We ran HSE06 on CoAlV2O8 (Cm) and found that its calculated band gap is 3.40 eV.
When Mo2CH (I41/amd) is calculated with r²SCAN, the calculated band gap is 0.00 eV.
We ran HSE06 on tetragonal TiSn$_{2}$O$_{4}$ (P4$_{2}$/mbc, no. 135) and found that its calculated band gap is 1.95 eV. Experiment gives it an optical gap of 1.5 eV (roughly, the onset of the photovoltage, at an unstated temperature, by surface photovoltage spectroscopy, on a powder).
When Bi2Si3O6(BO3)2 (I213) is calculated with r²SCAN, the calculated band gap is 4.70 eV.
We ran HSE06 on orthorhombic TlTaB$_{2}$O$_{6}$ (Pmn2$_{1}$, no. 31) and found that its calculated band gap is 5.09 eV.
When trigonal SrGaGeH (P3m1, no. 156) is calculated with HSE06, the calculated band gap is 1.02 eV.
When tetragonal CuGaCl$_{4}$ (P-42c, no. 112) is calculated with HSE06, the calculated band gap is 3.81 eV.
We ran r2SCAN+rVV10 on Ba2NH (P63/mmc) and found that its calculated band gap is 1.90 eV.
When hexagonal Li$_{4}$IrPdPt$_{2}$ (P-6m2, no. 187) is calculated with r2SCAN+rVV10, the calculated band gap is 0.00 eV.
When AgBiCdSe3 (C2/m) is calculated with HSE06, the calculated band gap is 0.77 eV.
When orthorhombic CsNiF$_{5}$ (Immm, no. 71) is calculated with HSE06, the calculated band gap is 1.96 eV.
We ran HSE06 on NaAlH4 (I41/a) and found that its calculated band gap is 5.82 eV.
When rhombohedral TlLaO$_{2}$ (R-3m, no. 166) is calculated with HSE06, the calculated band gap is 2.84 eV.
When Sc2WO6 (P21212) is calculated with DD-r2SCANH with spin-orbit coupling, the calculated band gap is 5.11 eV.
When wurtzite-stannite Cu$_{2}$CdGeS$_{4}$ is calculated with HSE06, the calculated band gap is 1.67 eV. In the lab, it shows a band gap of 2.05 eV (orthorhombic wurtzite-like, quoted from earlier experiment).
We ran HSE06 on hexagonal Tb$_{3}$AuSnS$_{7}$ (P6$_{3}$, no. 173) (remark: 4f levels left out) and found that its calculated band gap is 2.54 eV.
When tetragonal ThNI (P4/nmm, no. 129) is calculated with optB86b-vdW, the calculated band gap is 2.59 eV.
When monoclinic TlLaGeS$_{4}$ (P2$_{1}$, no. 4) is calculated with HSE06, the calculated band gap is 3.13 eV.
When hexagonal TaS (P-6m2, no. 187) is calculated with rev-vdW-DF2, the calculated band gap is 0.00 eV.
We ran HSE06 on tetragonal Tl$_{2}$BaSnTe$_{4}$ (I-42m, no. 121) and found that its calculated band gap is 0.84 eV.
We ran HSE06+D3 on orthorhombic GaSeCl (Pnnm, no. 58) and found that its calculated band gap is 3.75 eV.
We ran r2SCAN+rVV10 on rhombohedral Na$_{4}$CaP$_{2}$ (R-3m, no. 166) and found that its calculated band gap is 1.50 eV.
When triclinic Hg$_{3}$GeSeS$_{4}$ (P1, no. 1) is calculated with HSE06, the calculated band gap is 1.75 eV.
We ran r2SCAN+rVV10 on tetragonal CsNa$_{2}$NbS$_{4}$ (I-42m, no. 121) and found that its calculated band gap is 2.53 eV.
We ran r²SCAN on orthorhombic VMo$_{2}$B$_{4}$ (Immm, no. 71) and found that its calculated band gap is 0.00 eV.
When hexagonal TcP (P6$_{3}$/mmc, no. 194) is calculated with r²SCAN, the calculated band gap is 0.00 eV.
We ran HSE06 on tetragonal ThNCl (P4/nmm, no. 129) and found that its calculated band gap is 3.58 eV. In the lab, it shows a band gap of 3.79 eV (UV-vis diffuse reflectance).
When rhombohedral Sc$_{3}$In$_{3}$SnSe$_{7}$ (R3, no. 146) is calculated with HSE06, the calculated band gap is 1.41 eV.
We ran r²SCAN on tetragonal TiW$_{2}$ (I4/mmm, no. 139) and found that its calculated band gap is 0.00 eV.
We ran HSE06 on monoclinic ordered Na$_{1.5}$Li$_{0.5}$TiO$_{3}$ (C2/c, no. 15) and found that its calculated band gap is 4.95 eV.
We ran r²SCAN on tetragonal CaPt$_{3}$As (P4/nmm, no. 129) and found that its calculated band gap is 0.00 eV.
We ran DD-r2SCANH with spin-orbit coupling on monoclinic Ca$_{4}$YO(BO$_{3}$)$_{3}$ (Cm, no. 8) and found that its calculated band gap is 8.03 eV.